{"compound": "AsCo2MgP", "space_group": "#107", "method": "AM05", "density of states within about 0.2 eV of the Fermi level [states/eV per atom]": 0.628}
{"compound": "hexagonal Fe3Ge", "method": "PBEsol", "density of states within about 0.2 eV of the Fermi level [states/eV per atom]": 0.721, "spin polarisation near the Fermi level [%]": -27.85, "largest spin moment on one atom [μB]": 2.079, "magnetocrystalline anisotropy (positive for an easy axis) [meV/atom]": -0.010, "magnetocrystalline anisotropy per volume (positive for an easy axis) [MJ/m³]": -0.140, "orbital moment of the most magnetic element [μB]": 0.050, "observed": "ordered moment = 2 μB (hexagonal kagome, Mn3Sn type, for Fe)"}
{"compound": "CoAl2", "space_group": "Fm-3m", "method": "HSE06", "density of states within about 0.2 eV of the Fermi level [states/eV per atom]": 0.470, "mean Fermi velocity [10⁵ m/s]": 7.835}
{"compound": "ordered MnGe0.5Sn0.5", "space_group": "#123", "method": "LDA", "remark": "not the ground state; doubtful: it relaxed to a cell whose proportions differ from the given one's by over 8%", "density of states within about 0.2 eV of the Fermi level [states/eV per atom]": 1.020, "mean Fermi velocity [10⁵ m/s]": 2.468, "spin polarisation near the Fermi level [%]": -52.35, "shear modulus (Hill average) [GPa]": 25.94, "Young's modulus (Hill average) [GPa]": 73.76, "elastic constant C11 [GPa]": 272.9}
{"compound": "FeNiPd2", "space_group": "#139", "method": "r2SCAN", "density of states within about 0.2 eV of the Fermi level [states/eV per atom]": 0.913, "mean Fermi velocity [10⁵ m/s]": 2.747, "spin polarisation near the Fermi level [%]": -69.55, "largest spin moment on one atom [μB]": 3.375}
{"compound": "NiPt3Te4", "space_group": "#69", "method": "PBEsol", "density of states within about 0.2 eV of the Fermi level [states/eV per atom]": 0.175}
{"compound": "Al3CoHfNi2Zr2", "space_group": "#38", "system": "+2% biaxial strain parallel to (001), zero out-of-plane strain", "method": "PBEsol", "density of states within about 0.2 eV of the Fermi level [states/eV per atom]": 0.724, "energy relative to the unstrained cell [meV/atom]": 12.51, "mean in-plane stress, positive in tension [GPa]": 6.214}
{"compound": "LaIrPdSb2", "space_group": "P4/nmm", "method": "SCAN", "density of states within about 0.2 eV of the Fermi level [states/eV per atom]": 0.402}